Compound; Symmetry; Case; Method; Remark; Volume [Å³/atom]; lab value
trigonal LaYCN2O2; P3m1; at a pressure of 10 GPa; HISS+SOC; -; 14; -
CaCo2B2N; I4/mmm; -; DFT (r2SCAN); doubtful; 10; -
orthorhombic CrB (chromium boride); Cmcm; -; CHGNet 0.3.0 (machine-learned potential); -; 8; volume = 8.50 Å³/atom (diffraction)
tetragonal intermetallic Hf3Zn2In; P4/mmm; +1% uniaxial strain parallel to [001]; hybrid DFT (HSE06); -; 19; -
orthorhombic intermetallic FeAl; Imma; -; r2SCAN+rVV10; -; 13; FeAl (Pm-3m): volume = 12.32 Å³/atom (diffraction)
tetragonal Zn2GeSiSb4; I-42m; -; DFT (PBEsol); -; 28; -
tetragonal ordered Sn0.5Si0.5O2; I41/a; -; rigid-ion Morse (force field); -; 10; -
orthorhombic TiRuCN; Pmm2; -; DFT (r2SCAN); -; 10; -
tetragonal In2CO; I-42d; -; SevenNet-0 (machine-learned potential); -; 17; -
SiN; Pnnm; -; DFT (LDA); -; 12; -
Ag2ScBO4; I-4; -; DFT (r2SCAN); -; 12; -
rhombohedral Ag3Si2 (silver silicide); R-3m; -; hybrid DFT (HSE06); -; 17; -
orthorhombic intermetallic NbWMo2; Imm2; -; DFT (r2SCAN); -; 16; -
Zr2GaC MAX phase; -; -; DFT (r2SCAN); -; 17; -
rhombohedral GeTe; -; under biaxial strain of -2.4% in the (10-10) plane; DFT (PBEsol); -; 26; unstrained GeTe (Fm-3m): volume = 27.16 Å³/atom (diffraction)
Rb2MgSiTe4; I-42m; -; MACE-MPA-0 (machine-learned potential); -; 37; -
orthorhombic Ti2TaC3 (titanium tantalum carbide); Immm; -; DFT (r2SCAN); -; 10; -
cubic NiGaAs (nickel gallium arsenide); F-43m; -; DFT (PBEsol); -; 15; -
cubic SrSiO3; Pm-3m; +3% uniaxial strain parallel to [110]; r2SCAN+rVV10; -; 10; unstrained SrSiO3 (C2/c): volume = 14.92 Å³/atom (293 K, diffraction)
cubic Ba2AuAs (barium gold arsenide); Fm-3m; -; GAM; -; 35; -
MnP-type WP; -; under biaxial strain of +1.5% in the (001) plane; hybrid DFT (HSE06); -; 15; unstrained WP (Pnma): volume = 14.39 Å³/atom (diffraction)
cubic intermetallic LuNi4Sn; F-43m; -; DFT (PBEsol); -; 14; volume = 14.18 Å³/atom (diffraction)
Ga5PBi2Sb2; R3m; -; DFT (r2SCAN); -; 28; -
hexagonal N; P63/mmc; at a pressure of 1 GPa; MACE-MPA-0+D3(BJ) (machine-learned potential); -; 19; -